Q: What does PBEsol give for KLu2FeO6 (space group R-3)?
A: The maximum local spin moment is 2.264 μ_B.

Task: estimate the AM05 result for ZrIrCu (space group Cmcm).
Answer: atomic volume 16.0 Å3/atom

Task: estimate the HSE06 result for BaSrMgMoO6 (space group F-43m).
Answer: calculated energy band gap 3.44 eV

Q: What does vdW-DF3-opt1 give for InGaAlP2As (space group Cm)?
A: The hole effective mass m_h* harmonically averaged over directions is 0.160 m_e.

Q: What does r2SCAN give for Ba2SrPbSe4 (space group P2/m) (+2.25% biaxial strain in the (001) plane, other dimensions held) (remark: without LO-TO splitting)?
A: The top zone-centre optical mode is 136 cm⁻¹.

Task: estimate the PET-OMat-S (machine-learned potential) result for perovskite-type rubidium tantalate.
Answer: atomic volume 13.5 Å3/atom
Measurements on RbTaO3 (C2/m) find a volume of 16.53 Å³/atom (diffraction).

Task: estimate the MS1 result for Ba2SnF8 (space group C2/m).
Answer: atomic volume 18.7 Å3/atom

Task: estimate the LDA result for Sc4SeTe5 (space group R-3m).
Answer: atomic volume 26.6 Å3/atom

Task: estimate the r2SCAN result for Y3TaSe7 (space group Cmcm) (remark: without LO-TO splitting).
Answer: top zone-centre optical mode 282 cm⁻¹

Task: estimate the PBEsol result for CdZn2STe2 (space group I-4m2) (remark: without LO-TO splitting).
Answer: top zone-centre optical mode 255 cm⁻¹

Task: estimate the PBEsol result for Ga4AlP5 (space group Imm2) (remark: doubtful).
Answer: m_e* 0.36 m_e

Q: What does r²SCAN+D3(BJ) give for InBiSb2Se2Te4 (space group Pm)?
A: The average nearest-neighbor distance at the 5-coordinate Bi site is 3.000 Å.

Q: What does PET-OMat-S (machine-learned potential) give for MgHgZn2Se4 (space group P-4m2) (-3% biaxial strain in the (001) plane)?
A: The strain energy per atom is 8.675 meV atom⁻¹ and the mean biaxial stress (tension positive) is -1.813 GPa.

Q: What does HSE06 give for Al3PAs2 (space group P3m1) (at 1.5 GPa)?
A: The calculated energy band gap is 2.04 eV.

Q: What does SevenNet-0 (machine-learned potential) give for Mo3W2Ru (space group P4/mmm)?
A: The formation energy per atom is -0.04 eV atom⁻¹.

Q: What does r2SCAN give for Cr4Mg (space group I4/m)?
A: The electronic density of states near the Fermi level (within about 0.2 eV) is 0.789 states/eV per atom.

Q: What does r2SCAN give for LuAuO (space group P4/nmm) (on the lattice of LaAuO)?
A: The calculated energy band gap is 0.00 eV.

Q: What does r2SCAN give for YGaSi2 (space group P4/mmm)?
A: The calculated energy band gap is 0.00 eV.

Q: What does HSE06 give for Ag2HgSe4 (space group I4_1/a)?
A: The calculated energy band gap is 0.35 eV.

Task: estimate the LDA result for CrB-type ScSi (space group Cmcm) (-3% uniaxial strain along [010]).
Answer: electronic density of states near the Fermi level (within about 0.2 eV) 0.506 states/eV per atom, mean Fermi velocity ⟨v_F⟩ 4.349 10⁵ m/s, strain energy per atom 13.30 meV atom⁻¹ and σ (uniaxial, tension positive) -8.489 GPa

Task: estimate the HSE06 result for Ra2AuInO4 (space group P4/mmm) (+1.5% biaxial strain in the (110) plane).
Answer: calculated smallest direct gap 2.726 eV, strain energy per atom 4.571 meV atom⁻¹ and mean biaxial stress (tension positive) 2.508 GPa

Task: estimate the LDA result for TiGaB (space group P-6m2) (+1% biaxial strain in the (0001) plane).
Answer: calculated energy band gap 0.00 eV

Task: estimate the HSE06 result for FeC2N2S2 (space group C2/m) (-0.75% uniaxial strain along [100]) (remark: not the ground state).
Answer: maximum local spin moment 3.465 μ_B
Measurements on unstrained FeC2N2S2 (C2/m) find an ordered moment of 4.95 μB (for Fe, 10 K, neutron powder diffraction).

Task: estimate the AM05 result for Sr2AlO4 (space group I4/mmm) (remark: doubtful: the average over energy may be far from the value at the Fermi level itself, and can even change the other way).
Answer: electronic density of states near the Fermi level (within about 0.2 eV) 1.047 states/eV per atom